Calculated properties

formula; symmetry; system; theory; remark; result; measured
pyrite FeS2; Pa-3; on the r2SCAN structure; DD-RSH-CAM; -; computed energy band gap 2.39 eV; -
inverse spinel diiron nickel tetraoxide; Imma; -; r²SCAN+D4; -; mean atomic volume 10.3 Å³ per atom; -
TiS3; P21/m; on the r2SCAN+rVV10 structure; HISS; -; computed minimum direct band gap 1.49 eV; band gap = 1.3 eV
1T-titanium(IV) selenide; -; -; PBEsol, harmonic, on the crystal relaxed again in that; without LO-TO splitting; top zone-centre optical mode 306 cm-1; -
orthoferrosilite (iron(II) metasilicate); -; -; PBE; -; spin magnetic moment of Fe 3.26 Bohr magnetons; -
A-type dipraseodymium trioxide; -; -; AM05; -; "lattice parameter a 3.866 Å; unit cell dimension c 6.029 Å"; a = 3.851, c = 5.996 Å (hexagonal La2O3 type)
half-Heusler lithium zinc nitride; -; at the r²SCAN equilibrium geometry; LC-ωPBE; -; computed minimum direct band gap 6.95 eV; band gap = 1.98 eV (photoacoustic spectroscopy)
scheelite-type europium(II) tungstate; -; -; r²SCAN+D3; D3 may have made this false; mean atomic volume 13.9 Å³ per atom; -
zinc-blende mercury(II) telluride; -; -; r2SCAN; -; TO phonon frequency at Γ 101 cm-1; zone-centre TO phonon = 118 cm⁻¹ (300 K)
wurtzite zinc monosulfide; -; -; r²SCAN+D4; -; "lattice parameter a 3.792 Å; unit cell dimension c 6.222 Å"; a = 3.82, c = 6.238 Å (wurtzite)
tungsten tetrachloride oxide; I4; -; PET-OMATPES (a learned potential that was trained on r²SCAN), at its own relaxed structure and not DFT's; -; formation enthalpy -1.36 eV per atom; formation enthalpy = -671 kJ/mol (298 K)
C14 TiCr2; P63/mmc; -; r2SCAN; -; "lattice parameter a 4.856 Å; unit cell dimension c 7.784 Å"; a = 4.932, c = 7.961 Å (MgZn2 type (C14), high-temperature phase)
filled skutterudite LaFe4Sb12; -; -; rev-vdW-DF2; -; net spin moment 0.05 μB/atom; -
B2 ScPt; Pm-3m; -; r2SCAN; -; formation enthalpy -1.31 eV per atom; formation enthalpy = -1.086 eV/atom
monoclinic GaTe; C2/m; -; r²SCANh; -; computed energy band gap 1.99 eV; band gap = 1.66 eV (layered, 300 K)
ZnSnSb2; I-42d; -; r2SCAN; -; computed energy band gap 0.18 eV; band gap = 0.4 eV (chalcopyrite, 298 K)
spinel CdCr2Se4; Fd-3m; -; PBE0; -; mean atomic volume 22.5 Å³ per atom; volume = 22.07 Å³/atom (diffraction)
orthorhombic caesium lead bromide; -; -; vdW-DF3-opt2; it relaxed far from the starting structure; "lattice parameter a 8.518 Å; b-axis length 11.757 Å; unit cell dimension c 7.785 Å"; a = 5.874 Å (perovskite, on the paper's own axes)
rock-salt strontium monoselenide; -; -; rVV10; -; computed minimum direct band gap 2.68 eV; smallest direct gap = 4.47 eV (NaCl type, single crystal, 2 K, direct gap at X point)
brownmillerite Sr2Co2O5; Ima2; -; LAK; -; "spin magnetic moment of Co 2.81 Bohr magnetons; spin magnetic moment of O 0.32 Bohr magnetons"; ordered moment = 3.12 μB (for Co, give or take 0.13, the larger of two, on the octahedral site, at 10 K, by neutron diffraction, on a powder)
tungsten tetraboride; P6_3/mmc; -; optB86b-vdW; -; bulk modulus B 296 GPa; WB4 (hexagonal hP10, P63/mmc): bulk modulus = 262.5 GPa (single crystal, 295 K, single-crystal X-ray diffraction under pressure to 54 GPa)
rock-salt yttrium monoantimonide; Fm-3m; -; vdW-DF2; -; "shear modulus of a randomly oriented polycrystal 34.8 GPa; effective isotropic Young modulus Y 85.8 GPa; polycrystalline Poisson's ratio ν 0.233; single-crystal elastic constant C11 124 GPa; single-crystal elastic constant C12 18.6 GPa; single-crystal elastic constant C13 18.6 GPa"; -
CrSb2; Pnnm; -; B3LYP; -; computed energy band gap 0.00 eV; band gap = 0.14 eV (marcasite/loellingite type, 200 to 260 K, thermal gap, from slope Eg/2kT, resistivity vs temperature)
caustic potash; P2_1/c; -; revTPSS; -; formation enthalpy -1.25 eV per atom; KOH (α, P21/m): formation enthalpy = -424.72 kJ/mol (298.15 K, solution calorimetry)
chalcopyrite AgGaS2; I-42d; -; r²SCANh; -; frequency of the highest optical mode at Γ with LO–TO splitting 397 cm-1; -
dolomite (calcium magnesium dicarbonate); -; -; revPBE+D3; -; "lattice parameter a 4.847 Å; unit cell dimension c 15.993 Å"; a = 4.811, c = 16.047 Å (diffraction)
orthorhombic Ruddlesden–Popper La-4310; Cmce; -; BEEF-vdW; -; mean atomic volume 12.6 Å³ per atom; volume = 12.16 Å³/atom (diffraction)
defect chalcopyrite zinc gallium sulfide; -; -; r2SCAN; -; "lattice parameter a 5.313 Å; unit cell dimension c 10.394 Å"; a = 5.274, c = 10.44 Å (defect chalcopyrite, 298 K, structure assignment uncertain)
Bi3(TeO6)(BO3); P6_3; -; r²SCAN+D3; -; formation enthalpy -1.59 eV per atom; -
1T-vanadium(IV) selenide; -; -; revTPSS; -; formation enthalpy -0.73 eV per atom; -
zircon-type erbium vanadate; -; -; vdW-DF2; -; "lattice parameter a 7.212 Å; unit cell dimension c 6.407 Å"; a = 7.096, c = 6.273 Å (powder)
rhombohedral S; R-3; -; HSEsol; -; "lattice parameter a 10.636 Å; unit cell dimension c 4.467 Å"; a = 10.818, c = 4.28 Å (rhombohedral S6, hexagonal axes)